Calculated properties

With PBE, we obtain for Li2Mo5Ga intermetallic (P4/mmm) a formation energy of 0.1 eV/atom.
Calculations on EuH2B2O3 (P321) with r2SCAN yield a formation energy of -2.0 eV/atom.
Calculations on PdZn2 intermetallic (P6222) with r2SCAN yield a formation energy of -0.4 eV/atom.
With PBE, we obtain for LuScAs (P4/nmm) a formation energy of -1.0 eV/atom.
Calculations on the beryllium tungsten nitride Be3WN4 (Pmn21) with r2SCAN yield a formation energy of -1.0 eV/atom.
With PBE, we obtain for the scandium manganese iridium boride Sc2MnIr5B2 (P4/mbm) a formation energy of -0.7 eV/atom.
With r²SCAN+U, we obtain for vanadyl molybdate (P4/n) a formation energy of -2.1 eV/atom.
Calculations on ZrRhB (P-62m) with PBE yield a formation energy of -0.8 eV/atom.
Calculations on plumbous oxide (P4/nmm) with r²SCAN+U yield a formation energy of -1.3 eV/atom. Measurements on it find a formation enthalpy of -219 kJ/mol (litharge, 298 K).
With r²SCAN+U, we obtain for the strontium iron ruthenium oxide Sr3FeRuO7 (I4mm) a formation energy of -2.4 eV/atom.
Calculations on the lithium rhenium manganese hydride LiReMn2H6 (Fm-3m) with r2SCAN yield a formation energy of -0.1 eV/atom.
With r2SCAN, we obtain for La4AsP3 (R-3m) a formation energy of -1.8 eV/atom.
Calculations on K1 Np1 O6 P1 (P4/nmm) with PBE yield a formation energy of -2.6 eV/atom.
With r2SCAN, we obtain for the lithium chromium oxide Li2CrO3 (C2/c) a formation energy of -2.2 eV/atom.
Calculations on Cl1 Li3 S4 Sc2 (R-3m) with r2SCAN yield a formation energy of -2.0 eV/atom.
Calculations on NaFe2GeN (Cmcm) with r2SCAN yield a formation energy of -0.1 eV/atom.
With r2SCAN, we obtain for the lead tin arsenide PbSnAs2 (P3m1) a formation energy of -0.1 eV/atom.
With r²SCAN+rVV10, we obtain for tetraiodogermane (I-43m) a formation energy of -0.3 eV/atom. When GeI4 (Pa-3) is measured, the formation enthalpy is -141.8 kJ/mol (298 K).
Calculations on the cesium silver fluoride Cs2AgF6 (I4/mmm) with r2SCAN yield a formation energy of -2.0 eV/atom.
Calculations on lithium manganese dioxide (Pnnm) with r²SCAN+U+rVV10 yield a formation energy of -2.1 eV/atom. Experimentally, LiMnO2 (Pmmn) has a formation enthalpy of -839.4 kJ/mol (powder, 300 K).
Calculations on the potassium chromium chloride KCrCl3 (C2/c) with r²SCAN+U+rVV10 yield a formation energy of -1.7 eV/atom. In the lab, KCrCl3 (phase not stated) shows a formation enthalpy of -203.7 kcal/mol, or -1.767 eV/atom.
Calculations on C3 Cl4 S2 (Pc) with r²SCAN+D4 yield a formation energy of 0.0 eV/atom.
With r2SCAN, we obtain for YHfSbO6 (P312) a formation energy of -2.9 eV/atom.
Calculations on Li5GdAg4 intermetallic (C2/m) with r2SCAN yield a formation energy of -0.1 eV/atom.